Computed values

With r2SCANh, we obtain for S$_{2}$SnZn (#6) (remark: doubtful: the step to a band edge, which was taken from another method's bands, may not hold here) a calculated band gap of 0.4 eV.

Calculations on wurtzite ZnS (P63mc) (started as wurtzite) with PET-OMAD-S (machine-learned potential) yield an energy relative to the P63mc (form 1) structure of 1.99 meV/atom.

Calculations on AlB2N3 (P63mc) (-0.5% biaxial strain in the (0001) plane) with PET-MAD-S 1.6 (machine-learned potential) yield a volume of 7 Å³ per atom.

Calculations on lonsdaleite germanium with GFN1-xTB (tight binding) yield a volume of 24 Å³ per atom. Experiment gives Ge (Fd-3m) a volume of 22.64 Å³/atom (298 K, diffraction).